[r2SCAN meta-GGA] triclinic Rh4Pt2Al7 (space group P-1): ΔHf = -1.08 eV/atom
[r2SCAN meta-GGA] cubic ScFeCo2 (space group Fm-3m): maximum local magnetic moment = 3.10 Bohr magnetons, saturation magnetisation μ_0M_s = 1.11 T, absolute DOS spin polarization at EF = 59 %, energy by which FM order is favored over the best competing order = 208 meV per magnetic atom
[r2SCAN meta-GGA] half-Heusler HfIrAs (space group F-43m): ρ = 13.05 g/cm^3, decomposition energy ΔEd (compound minus competing phases) = -50 meV atom⁻¹, cohesive energy Ec = 6.45 eV/atom, N(EF) = 0.005 per eV per atom
[r2SCAN+U+rVV10] rhombohedral Mn2(SeO3)(SeO4) (space group R3): ΔHf = -1.30 eV/atom
[r2SCAN meta-GGA] cubic Ti4Ru7Sn4 (space group P-43m): ρ = 9.47 g/cm^3, decomposition energy ΔEd (compound minus competing phases) = 40 meV atom⁻¹, cohesive energy Ec = 5.65 eV/atom, N(EF) = 0.34 per eV per atom
[r2SCAN meta-GGA] half-Heusler LiAlSi: net magnetic moment μ = 0.00 Bohr magnetons per atom
[r2SCAN+D4] Cl2O4 (space group Pnma): ρ = 2.21 g/cm^3, decomposition energy ΔEd (compound minus competing phases) = 247 meV atom⁻¹
[HSE06 hybrid DFT] tetragonal LiBaAgS2 (space group P4/nmm): calculated direct band gap = 2.64 eV, ρ = 4.88 g/cm^3, decomposition energy ΔEd (compound minus competing phases) = 53 meV atom⁻¹
[r2SCAN+D4] monoclinic I2O5 (space group P21): net magnetic moment μ = 0.00 Bohr magnetons per atom
[r2SCAN+rVV10] orthorhombic Sr4SbI5 (space group Cmmm) (remark: the crystal is unstable): energy required to release solid I = 2.78 eV/atom
[r2SCAN meta-GGA] orthorhombic ErRhGe (space group Pnma): cell volume per atom = 18.2 Å^3/atom
[HSE06 hybrid DFT] orthorhombic SrZrO3 (space group Imma): calculated E_gap = 5.16 eV
[r2SCAN meta-GGA] trigonal NaCuCo2O4 (space group P-3m1): ρ = 5.84 g/cm^3, decomposition energy ΔEd (compound minus competing phases) = 2 meV atom⁻¹, cohesive energy Ec = 4.57 eV/atom
[r2SCAN+U] NaFeF4 (space group Cmcm): cell volume per atom = 15.6 Å^3/atom [measured: NaFeF4 (P21/c): volume 12.99 Å³/atom (diffraction)]
[r2SCAN+rVV10] monoclinic HgTaOF4 (space group C2): cell volume per atom = 14.3 Å^3/atom
[HSE06 hybrid DFT] orthorhombic Li3TaS4 (space group Pmn21): calculated E_gap = 2.41 eV
[r2SCAN+U] orthorhombic NiMnCl4 (space group P21212): net magnetic moment μ = 0.00 Bohr magnetons per atom
[r2SCAN+rVV10] tetragonal AgMn3Se4 (space group I-42m): cell volume per atom = 24.9 Å^3/atom
[r2SCAN+rVV10] β-HgO2: ρ = 8.87 g/cm^3, decomposition energy ΔEd (compound minus competing phases) = 300 meV atom⁻¹, cohesive energy Ec = 2.17 eV/atom
[r2SCAN meta-GGA] tetragonal TaV2Re3 (space group P4/mmm), treated as non-magnetic: ρ = 15.92 g/cm^3, cohesive energy Ec = 7.08 eV/atom, N(EF) = 0.35 per eV per atom
[r2SCAN meta-GGA] tetragonal Rb3NiO4 (space group I-42m): ρ = 3.87 g/cm^3, cohesive energy Ec = 3.36 eV/atom
[r2SCAN meta-GGA] cubic TiPtBe2 (space group Fm-3m): ρ = 9.34 g/cm^3, cohesive energy Ec = 5.11 eV/atom, N(EF) = 0.53 per eV per atom
[r2SCAN meta-GGA] Ca2MgC6 (space group Cmce): cell volume per atom = 14.7 Å^3/atom
[DFT (PBE)] monoclinic CsCr3S5 (space group C2/m): cell volume per atom = 20.1 Å^3/atom
[r2SCAN meta-GGA] tetragonal LuBiO4 (space group I-4m2): r2SCAN electronic dielectric constant = 4.64
[HSE06 hybrid DFT] IrSeBr (space group P63mc): calculated direct band gap = 2.35 eV
[DFT (PBE)] cubic Cs2LaIO6 (space group Fm-3m): ΔHf = -1.56 eV/atom
[r2SCAN+rVV10] LaAgGa2 (space group Cmcm), no spin: cell volume per atom = 22.0 Å^3/atom
[r2SCAN meta-GGA] trigonal BaAl2Si2 (space group P-3m1): ΔHf = -0.34 eV/atom
[r2SCAN meta-GGA] trigonal TaMnSb2 (space group P-3m1): cell volume per atom = 21.8 Å^3/atom
[DFT (PBE)] triclinic Rb4SnO4 (space group P-1): net magnetic moment μ = 0.00 Bohr magnetons per atom
[r2SCAN meta-GGA] monoclinic B4P2O11 (space group Cm): ρ = 1.84 g/cm^3, decomposition energy ΔEd (compound minus competing phases) = 41 meV atom⁻¹, cohesive energy Ec = 6.15 eV/atom